formula & symmetry & system & theory & remark & result & experiment \\
\hline
Mg3CdS3Se & R3m, #160 & - & r2SCAN & - & heat of formation -1.4 eV atom⁻¹ & - \\
GeSi3 & P-4m2, #115 & +1.5% biaxial strain in (001), no Poisson relaxation & rSCAN & - & theoretical band gap Eg 0.6 eV & - \\
MoSiN2 & P3m1, #156 & - & PBEsol & - & incompressibility 276 GPa & - \\
Ga2Te3 & Imm2, #44 & - & r2SCAN & - & average volume per atom 32 Å³/atom & - \\
Pb2AuNi & P-3m1, #164 & (10-10)-plane biaxial strain: -1.2% & PBEsol & - & density of electronic states g(E) within roughly 0.2 eV on either side of the Fermi level 0.552 states/eV per atom; Fermi velocity averaged over the Fermi surface 6.966 10⁵ m/s; energy relative to the unstrained structure 2.497 meV atom⁻¹; direction-averaged in-plane stress σip (positive for tension) -1.529 GPa & - \\
A15 AuNb3 & - & (110)-plane biaxial strain: +0.5% & PBEsol & - & density of electronic states g(E) within roughly 0.2 eV on either side of the Fermi level 1.396 states/eV per atom; energy relative to the unstrained structure 0.792 meV atom⁻¹; direction-averaged in-plane stress σip (positive for tension) 1.399 GPa & - \\
Rh2CuAl & I4/mmm & on the lattice of Pt2CuAl & PET-OMat-S (machine-learned potential) & without LO-TO splitting & top zone-centre optical mode 253 cm⁻¹ & - \\
CrSiTe3 & R-3, #148 & - & LDA & - & maximum local spin moment 2.988 μB & ordered moment = 2.86 μB (layered rhombohedral, single crystal, for Cr, 2 K, dc magnetization) \\
RhIr7 & Fm-3m, #225 & - & PBEsol & - & resistivity ρ at 300 K 5 μΩ-cm & - \\
YZr4O9 & P1 & at 2.5 GPa & PET-OMat-S (machine-learned potential) & - & lowest zone-center optical phonon frequency (negative if imaginary) 104.9 cm⁻¹ & - \\
Bi3YO4Se2 & Amm2, #38 & - & HSE06 & - & frequency of the highest optical mode at Γ in the computed cell 530.9 cm⁻¹; formation energy referenced to the I4/mmm phases of Bi2O2Se and Y2O2Se 0.347 meV atom⁻¹ & - \\
Ru2BaP2 & I4/mmm, #139 & - & TM & doubtful: it includes the strain energy of another functional's geometry & heat of formation -1.0 eV atom⁻¹ & - \\